Computed values

Zn₃Au₂Rh (P4/mmm) / LDA (remark: doubtful: it includes the strain energy of another functional's geometry) / energy of formation -0.3 eV per atom
CsGeSbBr₆ (P312) / PET-OMAD-S (machine-learned potential) / elastic constant C44 4.98 GPa / Poisson's ratio (Hill average) 0.343 / longitudinal speed of sound in a polycrystal 2.217 km/s / transverse speed of sound in a polycrystal 1.083 km/s / elastic Debye temperature 106.0 K
Ti₄C₂AsP (P-6m2) / r²SCAN / resistivity from phonons at 300 K (in the basal plane) 51.61 μΩ cm / resistivity from phonons at 300 K (along c) 62.51 μΩ cm / electron-phonon coupling constant λ 0.740 / electrons' mean free path at 300 K 2.659 nm
Y₂La₂O₄TeSe (Amm2), biaxially strained by +2% in the (001) plane, cell otherwise fixed / PBEsol (remark: without LO-TO splitting) / top optical phonon 549 cm⁻¹
Cd₂Be₂SeS₃ (Pm) / PBEsol / bulk modulus 70 GPa
BaGeAs (P-6m2) / HSE06 / calculated band gap 0.0 eV
NiAs-type CuSn (P6₃/mmc) / MS-B86bl / volume 18 Å³ per atom [experimental value: volume 19.33 Å³/atom (diffraction)]
Ba3GeS4O (R3m) / r²SCAN / energy of formation -2.0 eV per atom